AlAuTi [P63/mmc], (0001) facet by r2SCAN → work function 3.59 eV
LiGaSi2O6 [C2/c] by HSE06 → calculated least direct gap 6.62 eV, calculated band gap with spin-orbit coupling 6.48 eV, density 3.72 g/cm³, energy above competing phases 39 meV/atom
barium germanate (BaGeO3) [P21/c] by G₀W₀@r2SCAN → calculated band gap by G0W0 6.20 eV
Au2Gd [I4/mmm] by r2SCAN → bulk modulus 102 GPa
diamond cubic Si [Fd-3m], Cd on Si's site by r2SCAN, against HSE06's band edges → defect's deepest level, from the nearer band edge 0.47 eV
N2WY [P-1] by HSE06 → calculated least direct gap 0.75 eV, calculated band gap with spin-orbit coupling 0.28 eV
barium tetrafluoroberyllate (BaBeF4) [Pnma] by r2SCAN → shear modulus 19 GPa, Young's modulus 52 GPa
P2S8Zn3 [P-4n2] by HSE06 → calculated least direct gap 3.47 eV [experiment: band gap 3.12 eV (optical)]
AuScS2 [R-3m], start: r²SCAN by G₀W₀@r2SCAN → least direct gap by G0W0 from r2SCAN 3.54 eV, excess of the least direct gap over the band gap by G0W0 from r2SCAN 0.90 eV
S5Ta [P21/m] by r2SCAN → net magnetic moment 0.00 μB per atom
N6Ta3Y [P21/m] by r2SCAN → density 11.10 g/cm³, energy above competing phases 152 meV/atom, cohesive energy 6.96 eV/atom, states at Fermi level 0.05 per eV per atom
Pd3Se2 [R32], (10-11) facet by r2SCAN+rVV10 → work function 4.91 eV
lanarkite (monobasic lead sulfate) by HSE06 → calculated band gap 4.30 eV
MgS5Zn4 [I-4] by r2SCAN → volume 20.2 Å³ per atom
SbO(PO4) [C2/c] by r2SCAN → depth of the self-trapped hole's level 2.31 eV, hole self-trapping energy 0.96 eV
C4HfNb5 [C2/m], (11-1) facet by r2SCAN → surface energy 2.62 J/m²